Simulation summary

When NaZnAs (space group P63mc) is calculated with HSE06, the computed electronic band gap is 1.00 eV.
We ran HISS on YCd2SbO6 (space group R3) and found that its computed electronic band gap is 4.47 eV.
We ran r2SCAN+D3(BJ) on zircon-type LuVO4 (+2% uniaxial strain along [110]) and found that its computed electronic band gap is 3.32 eV. Experiment gives unstrained LuVO4 (I41/amd) a band gap of 3.76 eV (optical absorption).
We ran r2SCAN+D3(BJ)+SOC on the beryllium mercury zinc sulfide BeHgZn2S4 (space group R3m) (+0.75% uniaxial strain along [1-100]) and found that its computed electronic band gap is 1.41 eV.
When BSi2As (space group I-42d) is calculated with HSE06, the computed electronic band gap is 0.62 eV.
We ran PBEsol on Cu2CdGeS4 (space group I-4) (on the lattice of Cu2ZnGeS4) and found that its computed electronic band gap is 0.62 eV. Experimentally, unstrained Cu2CdGeS4 (orthorhombic wurtzite-like, Pmn21) has a band gap of 2.05 eV (quoted from earlier experiment).
We ran HSE06 on the strontium calcium bismuth oxide SrCaBi2O6 (space group R3) (-1.5% biaxial strain in the (10-10) plane) and found that its computed electronic band gap is 3.48 eV.
When Pb2SnSe2Te (space group P-3m1) is calculated with r2SCAN+SOC, the computed electronic band gap is 0.00 eV.